Crystal  Space group  Case  Functional  Result  lab value
LiInGeO4  Pnma  carriers: electrons  HSE06 with spin-orbit coupling where it matters  electron effective mass 0.35 electron masses  -
Li₂MgNbO₂F₃  Imm2  -  r²SCAN  bulk modulus 105 GPa  -
CdZn₂I₆  Pc  -  r2SCAN+rVV10  bulk modulus 9 GPa  -
HgGa₂S₂  P3̄m1  -  HSE  calculated band gap 0.5 eV  -
YGeTe₃  Cmc2₁  temperature: 300  r2SCAN+rVV10  lattice thermal conductivity along c at 300 K by the Boltzmann equation in r2SCAN 0.95 W/(m K)  -
BaGeO₂  Pnma  -  r2SCAN+rVV10  volume 19 Å³ per atom  -
cadmium pertechnetate (CdTc₂O₈)  P3̄m1  -  HSE  calculated least direct gap 4.68 eV  -
ilmenite sodium metaniobate  -  -  r2SCANh  volume 13 Å³ per atom  volume = 12.83 Å³/atom (diffraction)
SmNiBN  P4/nmm  -  r²SCAN  formation energy -1.1 eV per atom  -
Li₄Ti₄Ni₅Ge₅  I4̄  temperature: 600, bands: hse06, doping: 21  Boltzmann transport with scattering in proportion to the density of states (r2SCAN's bands fitted to HSE06's, with spin-orbit coupling)  Seebeck coefficient with 10²¹ electrons per cm³ at 600 K, with scattering in proportion to the density of states -118 μV/K; Seebeck coefficient with 10²¹ holes per cm³ at 600 K, with scattering in proportion to the density of states 117 μV/K  -
Y₂Sc₃Se₅  R3̄m  -  r2SCAN with the coupling to phonons  Sommerfeld coefficient γ in r2SCAN 27.81 mJ/(mol K²)  -
Nb3Tc4ZnSi  I4mm  spin-orbit: if heavy  r²SCAN  phonon-limited resistivity at 300 K along the best direction in r2SCAN, with any correction for spin-orbit coupling 14.43 μΩ cm; ratio of the highest to the lowest resistivity by direction in r2SCAN, with any correction for spin-orbit coupling 4.57; phonon-limited resistivity at 77 K by Ziman's formula in r2SCAN, with any correction for spin-orbit coupling 2.35 μΩ cm; rise of the phonon-limited resistivity with temperature at 300 K in r2SCAN, with any correction for spin-orbit coupling 0.377 % per K; Drude lifetime of the electrons at 300 K in r2SCAN, with any correction for spin-orbit coupling 18.7 fs; plasma energy in r2SCAN, with any correction for spin-orbit coupling 3.66 eV  -
Y₅AsTe₄  I4/mmm  -  r2SCAN+rVV10  magnetic moment 0.0 μB per atom  -
Ba2MoO5  I4cm  -  r²SCAN  electronic permittivity by r2SCAN 3.75  -
TiMoB4  P6/mmm  spin-orbit: if heavy  r²SCAN  logarithmic mean energy of the phonons that couple in r2SCAN, with any correction for spin-orbit coupling 29.1 meV; London penetration depth without defects in r2SCAN, with any correction for spin-orbit coupling 40 nm; coherence length without defects in r2SCAN, with any correction for spin-orbit coupling 52 nm; spread of the superconducting gap over the Fermi surface in r2SCAN, with any correction for spin-orbit coupling 59 %; product of λ and the phonons' mean square energy in r2SCAN, with any correction for spin-orbit coupling 1484 meV²  -
WSiP3  P63/mmc  -  rev-vdW-DF2  density 5.63 g/cm³; energy above competing phases 15 meV/atom  -